First-principles data

crystal	space group	case	functional	result	experiment
C16H11N3	P-1	at 2 GPa	HSE06+D3	lattice parameter a 8.203 Å; lattice parameter b 8.313 Å; length of lattice vector c 8.604 Å; density 1.567 g/cm³; mean nearest-neighbour (NN) spacing 1.157 Å; distance from hydrogen to the closest atom in its first coordination shell 1.076 Å	-
PbS	#63	-	r2SCAN+rVV10	lattice parameter a 4.134 Å; lattice parameter b 11.75 Å; length of lattice vector c 4.264 Å; density 7.675 g/cm³; mean nearest-neighbour (NN) spacing 2.685 Å; distance from lead to the closest atom in its first coordination shell 2.685 Å	PbS (Fm-3m): density = 7.59 g/cm³ (298 K)
MnPt4CoNi3	Imm2	-	PBEsol	lattice parameter a 3.663 Å; lattice parameter b 7.972 Å; length of lattice vector c 7.939 Å; density 15.33 g/cm³; mean nearest-neighbour (NN) spacing 2.557 Å; distance from nickel to the closest atom in its first coordination shell 2.469 Å	-
TiHf$_2$S$_2$Se$_4$	#156	at 0.5 GPa	r2SCAN+rVV10	lattice parameter a 3.642 Å; length of lattice vector c 17.95 Å; density 6.323 g/cm³; mean nearest-neighbour (NN) spacing 2.572 Å; mean bond length between the Hf site and its 6 nearest neighbours 2.619 Å	-
C4H8N10O8	P-1	-3% biaxial strain in the (001) plane	r2SCAN+D3(BJ)	lattice parameter a 5.591 Å; lattice parameter b 7.079 Å; length of lattice vector c 8.585 Å; density 1.945 g/cm³; mean nearest-neighbour (NN) spacing 1.196 Å; distance from hydrogen to the closest atom in its first coordination shell 1.021 Å	C4H8N10O8 (P-1): a = 5.769, b = 7.321, c = 8.406 Å (single crystal, 296 K, single-crystal X-ray diffraction, on the paper's own axes)
C$_{10}$H$_8$N$_2$S$_2$	#14	-	HSE06+D3	lattice parameter a 8.147 Å; lattice parameter b 6.516 Å; length of lattice vector c 9.797 Å; density 1.518 g/cm³; mean nearest-neighbour (NN) spacing 1.236 Å; conventional-cell β 112.0 deg	-
Sc$_2$MnPt$_9$	#123	-	r²SCAN	lattice parameter a 3.961 Å; length of lattice vector c 11.85 Å; density 16.97 g/cm³; mean nearest-neighbour (NN) spacing 2.785 Å	-
Cu3AsS4	P-43m	-2% biaxial strain in the (111) plane	r²SCAN	lattice parameter a 5.216 Å; density 4.612 g/cm³; mean nearest-neighbour (NN) spacing 2.252 Å; distance from sulfur to the closest atom in its first coordination shell 2.249 Å; maximum first-shell S–neighbour separation r$_{max}$ 2.311 Å; out-of-plane strain ε$_⊥$ for the (111) orientation 1.530 %	unstrained Cu3AsS4 (enargite, Pmn21): density = 4.37 g/cm³
Na$_4$HgP$_2$	#166	-	PBEsol	lattice parameter a 4.970 Å; length of lattice vector c 25.39 Å; density 3.251 g/cm³; mean nearest-neighbour (NN) spacing 2.684 Å; distance from mercury to the closest atom in its first coordination shell 2.384 Å; maximum first-shell Hg–neighbour separation r$_{max}$ 2.384 Å	a = 5.008 Å (single crystal, single-crystal X-ray diffraction)
Hf2ZrTiO8	I-42m	-	PBEsol	lattice parameter a 4.996 Å; length of lattice vector c 10.34 Å; density 8.034 g/cm³; mean nearest-neighbour (NN) spacing 1.972 Å	-
RbMg$_4$Sb$_3$	#123	uniaxially strained by +0.5% along [001]	HSE06	lattice parameter a 4.710 Å; length of lattice vector c 11.37 Å; density 3.607 g/cm³; mean nearest-neighbour (NN) spacing 2.993 Å; distance from antimony to the closest atom in its first coordination shell 2.818 Å; maximum first-shell Sb–neighbour separation r$_{max}$ 2.983 Å	-
MgNi$_4$Ga$_3$	#166	-	r²SCAN	lattice parameter a 4.106 Å; length of lattice vector c 20.12 Å; density 7.941 g/cm³; mean nearest-neighbour (NN) spacing 2.449 Å; distance from gallium to the closest atom in its first coordination shell 2.384 Å; maximum first-shell Ga–neighbour separation r$_{max}$ 2.953 Å	-
BiSbTe$_3$	-	two-dimensional (2D) nanosheet, +1% uniaxial strain along the shortest lattice vector	PBEsol	lattice parameter a 4.323 Å; lattice parameter b 7.406 Å; mean nearest-neighbour (NN) spacing 3.009 Å; separation of the outermost nuclei along the surface normal 7.406 Å; distance from tellurium to the closest atom in its first coordination shell 2.926 Å; maximum first-shell Te–neighbour separation r$_{max}$ 3.201 Å	-
wolframite-type MgWO$_4$	-	-	HSE06	lattice parameter a 4.690 Å; lattice parameter b 5.683 Å; length of lattice vector c 4.928 Å; density 6.882 g/cm³; mean nearest-neighbour (NN) spacing 1.872 Å; conventional-cell β 90.69 deg	a = 4.688 Å (single crystal, 293 K, single-crystal X-ray diffraction, on the paper's own axes), density = 6.89 g/cm³
CH$_6$N$_4$O$_4$	#14	at 6 GPa	HSE06+D3	lattice parameter a 3.361 Å; lattice parameter b 13.11 Å; length of lattice vector c 10.31 Å; density 2.075 g/cm³; mean nearest-neighbour (NN) spacing 1.121 Å; distance from oxygen to the closest atom in its first coordination shell 1.245 Å	CH6N4O4 (P21/c): a = 3.701, b = 13.875 Å (single crystal, 296 K, single-crystal X-ray diffraction, on the paper's own axes)
Sr$_2$Zn$_3$Al	#187	under biaxial strain of -1% in the (11$\bar{2}$0) plane	r²SCAN	lattice parameter a 4.515 Å; length of lattice vector c 8.487 Å; density 4.380 g/cm³; mean nearest-neighbour (NN) spacing 2.842 Å; distance from zinc to the closest atom in its first coordination shell 2.595 Å; maximum first-shell Zn–neighbour separation r$_{max}$ 2.628 Å	-